Simulation summary

Within r²SCAN, PdRu$_{3}$Zr$_{8}$ in P4/mmm, No. 123 is found to have a calculated band gap E$_{g}$ of 0.0 eV.

Rb2LiAsF6 in Fm-3m (-3.6% uniaxial strain along [001]) was studied in HSE, where its calculated band gap E$_{g}$ equals 5.9 eV.

Within GW (G0W0@HSE06), 3R-GaCuO$_{2}$ (shear strain of +3.38% between the [1$\bar{1}$00] and [0001] directions) is found to have a calculated band gap E$_{g}$ of 2.9 eV. Experimentally, unstrained GaCuO2 (R-3m) has a band gap of 2.55 eV (powder, optical absorption).

Lu3O in P6322 was studied in HSE, where its calculated band gap E$_{g}$ equals 0.0 eV.

PuAl3 in R-3m (+3.6% uniaxial strain along [11-20]) was studied in LDA (remark: not the ground state), where its calculated band gap E$_{g}$ equals 0.0 eV.

Within HSE, MnIr in P4/mmm, No. 123 is found to have a calculated band gap E$_{g}$ of 0.0 eV.

Within HISS, AuZnAg$_{8}$La$_{10}$ in I4/mmm, No. 139 is found to have a calculated band gap E$_{g}$ of 0.0 eV.

Within revPBE0, Ga$_{2}$InTeSe$_{2}$ in P3m1, No. 156 is found to have a calculated band gap E$_{g}$ of 1.5 eV.

Within HSE, MnPbZnMgO$_{6}$ in R3, No. 146 is found to have a calculated band gap E$_{g}$ of 2.5 eV.

CSe$_{2}$ in P4$_{2}$/mnm, No. 136 was studied in DD-r2SCANH, where its calculated band gap E$_{g}$ equals 4.6 eV.

Within HSE12s, Cd$_{3}$Ag$_{2}$Au$_{4}$ in C2/m, No. 12 (biaxially strained by -2.4% in the (010) plane, cell otherwise fixed) is found to have a calculated band gap E$_{g}$ of 0.0 eV.

Within GGA-PBEsol, Hg$_{2}$Sn$_{5}$Se$_{3}$Te$_{4}$ in Imm2, No. 44 is found to have a calculated band gap E$_{g}$ of 0.0 eV.

Within HSE, B1 CaO is found to have a calculated band gap E$_{g}$ of 5.3 eV. Measurements on it find a band gap of 6.9 eV (direct, from optical data).

Within GGA-PBEsol, B20 MnSi in P213 (+0.5% biaxial strain in the (110) plane) is found to have a calculated band gap E$_{g}$ of 0.0 eV. Measurements on unstrained MnSi (P213) find a band gap of 0 eV (a metal, no gap).

AuCd2GaS4 in I-42m was studied in HSE, where its calculated band gap E$_{g}$ equals 1.4 eV.

Ru$_{4}$CuNi$_{2}$Pt in P4mm, No. 99 was studied in HSE, where its calculated band gap E$_{g}$ equals 0.0 eV.

Within LDA, AgCrP2S6 in P2/c (remark: not the ground state) is found to have a calculated band gap E$_{g}$ of 0.6 eV. As measured, it has an optical gap of 1.32 eV (300 K, absorption onset from transmission and reflection).

Within rSCAN, VInCd$_{2}$As$_{4}$ in I$\bar{4}$, No. 82 is found to have a calculated band gap E$_{g}$ of 0.0 eV.

Within GW (G0W0@r2SCAN), MnS$_{6}$F$_{2}$ in C2/m, No. 12 (FM spin arrangement) is found to have a calculated band gap E$_{g}$ of 3.0 eV.

Al$_{10}$MgO$_{16}$ in R3m, No. 160 (uniaxially strained by +1.6% along [1$\bar{1}$00]) was studied in HSE, where its calculated band gap E$_{g}$ equals 6.5 eV.

Hf$_{3}$PN in Cmcm, No. 63 was studied in HSE, where its calculated band gap E$_{g}$ equals 0.0 eV.

RbHg2GaTe4 in I222 was studied in r²SCAN, where its calculated band gap E$_{g}$ equals 1.4 eV.

Al$_{4}$GaBP$_{6}$ in Cm, No. 8 (uniaxially strained by +1% along [010]) was studied in GW (G0W0@PBEsol), where its calculated band gap E$_{g}$ equals 1.8 eV.

Within MVS, Ge$_{3}$S$_{2}$Te$_{4}$ in P3m1, No. 156 (-1% equibiaxial strain in (0001)) is found to have a calculated band gap E$_{g}$ of 0.0 eV.